{"compound": "CdSb2Ti", "space_group": "P3m1", "system": "on the lattice of CdZrSb2", "method": "PBE", "remark": "doubtful", "electronic DOS in a window of about ±0.2 eV centered on the Fermi energy [states/eV per atom]": 0.481}
{"compound": "1T-HfS2", "space_group": "P-3m1", "system": "+0.5% biaxial strain in the (0001) plane", "method": "HSE06", "computed E_gap [eV]": 1.64, "experiment": "unstrained HfS2 (1T, CdI2-type, P-3m1): band gap 1.99 eV (300 K, optical absorption)"}
{"compound": "GeHfN4Pb2", "space_group": "Cm", "system": "+3% uniaxial strain along [100]", "method": "GLLB-SC", "hole eff. mass (directional harmonic avg.) [m_e]": 1.011}
{"compound": "C6GeSi5", "space_group": "P3m1", "system": "+3% uniaxial strain along [11-20], other dimensions held", "method": "PBEsol", "hole eff. mass (directional harmonic avg.) [m_e]": 0.580, "ΔE vs. the undeformed cell [meV atom⁻¹]": 13.20, "uniaxial stress (tension positive) [GPa]": 13.23}
{"compound": "Al2As4BGa", "space_group": "P-42m", "system": "+1.2% biaxial strain in the (001) plane", "method": "PBEsol", "me* [m_e]": 0.22}
{"compound": "AgNiAsCl", "space_group": "R3m", "system": "-1.5% biaxial strain in the (0001) plane", "method": "vdW-DF-cx", "electronic DOS in a window of about ±0.2 eV centered on the Fermi energy [states/eV per atom]": 0.645, "Fermi-surface average of vF [10⁵ m/s]": 2.946, "ΔE vs. the undeformed cell [meV atom⁻¹]": 2.100, "average in-plane stress (tensile positive) [GPa]": -1.552}
{"compound": "AlGa2O6Sc", "space_group": "R3", "system": "-3% biaxial strain in the (0001) plane", "method": "PBE", "computed minimum direct band gap [eV]": 4.100}
{"compound": "MoNbTaW5", "space_group": "R3m", "method": "PBEsol", "volume [Å³/atom]": 16.1}
{"compound": "BGaN2", "space_group": "Pmm2", "method": "vdW-DF2", "remark": "doubtful", "hole eff. mass (directional harmonic avg.) [m_e]": 0.698}
{"compound": "CoNiPbS4", "space_group": "Cm", "method": "r2SCAN", "electronic DOS in a window of about ±0.2 eV centered on the Fermi energy [states/eV per atom]": 0.485}
{"compound": "GaScInN3", "space_group": "P3m1", "method": "SevenNet-l3i5 (machine-learned potential)", "c44 [GPa]": 52.87, "Poisson's ratio νH in the Hill approximation": 0.377, "longitudinal sound velocity vl (polycrystalline) [km/s]": 6.224, "speed of sound (shear waves, polycrystal) [km/s]": 2.769, "Debye temperature from elastic constants [K]": 411.0}
{"compound": "BaIK3Se2", "space_group": "P4/mmm", "method": "PBEsol", "crystallographic density Dx [g/cm^3]": 3.071, "mean distance to the closest neighbouring atom [Å]": 3.308, "unit cell dimension a [Å]": 6.617, "lattice parameter c [Å]": 6.663, "average of the 6 shortest interatomic distances from the I site [Å]": 3.316}
{"compound": "Na3Li3Sb2", "space_group": "P3m1", "method": "GW (G0W0 from PBE)", "computed E_gap [eV]": 1.52}
{"compound": "TaNbN2", "space_group": "P-6m2", "method": "r2SCAN+D3(BJ)-ATM", "Debye temperature from elastic constants [K]": 660.1}
{"compound": "GeO8Si2Sn", "space_group": "C2", "method": "PW91", "remark": "doubtful: it includes the strain energy of another functional's geometry", "formation energy [eV per atom]": -2.09}
{"compound": "Ca2Mn2N", "space_group": "P4/mmm", "system": "+1% biaxial strain in the (001) plane, other dimensions held", "method": "r2SCAN+rVV10", "remark": "doubtful: differences from other cells or methods may come from unequal k-meshes, smearings or other settings", "maximum local spin moment [μ_B]": 4.192}